r2SCAN+rVV10 predicts that monoclinic MgCdZnAs2 (No. 11) has a volume of 20.4 A^3/atom. r2SCANh predicts that LiNb3O8 (P21/c) has a volume of 11.4 A^3/atom. In experiments on it, the volume is 11.39 Å³/atom (diffraction). DFT (PBEsol) predicts that tetragonal HfNb2Sn (No. 131) has a volume of 19.1 A^3/atom. r2SCAN+U gives triclinic Rh4NbV3O16 (No. 1) a volume of 10.5 A^3/atom. r2SCAN meta-GGA predicts that hexagonal KNbS2 (No. 194) has a volume of 20.2 A^3/atom. Experiment gives it a volume of 19.65 Å³/atom (diffraction). r2SCAN meta-GGA gives G-type Nd2Si2O7 (P21/c) a volume of 13.8 A^3/atom. In experiments on Nd2Si2O7 (P212121), the volume is 13.84 Å³/atom (diffraction). r2SCAN meta-GGA predicts that cubic Ba3Sc2Ir2O12 (No. 224) has a volume of 13.8 A^3/atom. r2SCAN meta-GGA gives cubic K3BaMg8Ga3F24 (No. 221) a volume of 12.9 A^3/atom. r2SCAN meta-GGA predicts that triclinic Sr4GeSiB4O14 (No. 1) has a volume of 11.9 A^3/atom. r2SCANh gives orthorhombic KHI2 (No. 71) a volume of 39.5 A^3/atom. HSE06+D3 gives cubic (SF3)(BF4) (No. 198) a volume of 14.7 A^3/atom. Experiment gives (SF3)(BF4) (Pnma) a volume of 13.77 Å³/atom (diffraction). r2SCAN meta-GGA gives rhombohedral Hf6CCl12 (No. 148) a volume of 22.6 A^3/atom. r2SCAN+rVV10 gives rutile GeO2 (No. 136) a volume of 9.2 A^3/atom. Experiment gives it a volume of 9.21 Å³/atom (diffraction). r2SCAN meta-GGA predicts that orthorhombic Cs2NdReN4 (No. 31) has a volume of 22.4 A^3/atom. r2SCAN meta-GGA gives tetragonal Cu2HgSiSe4 (No. 121) a volume of 22.5 A^3/atom. r2SCAN+rVV10 gives monoclinic KBaCu2Sb2 (No. 14) a volume of 28.7 A^3/atom. r2SCAN meta-GGA predicts that KAsP2S6 (P1) has a volume of 27.7 A^3/atom. r2SCAN+rVV10 gives orthorhombic Ba5Bi6 (No. 43) a volume of 42.6 A^3/atom. r2SCAN meta-GGA predicts that rhombohedral Sr2MgTeO6 (No. 148) has a volume of 12.4 A^3/atom. r2SCAN meta-GGA gives GdAgTi2O6 (Cmc21) a volume of 11.6 A^3/atom. r2SCAN+rVV10 predicts that orthorhombic CsInSb4 (No. 43) has a volume of 36.0 A^3/atom. r2SCAN meta-GGA predicts that orthorhombic Al2Si7C7N2 (No. 31) has a volume of 10.4 A^3/atom. r2SCAN meta-GGA gives orthorhombic Ba2SrAu2Al2O5 (No. 24) a volume of 19.1 A^3/atom. r2SCAN+rVV10 predicts that rhombohedral ordered Sb2Se2.5S0.5 (No. 160) has a volume of 26.7 A^3/atom.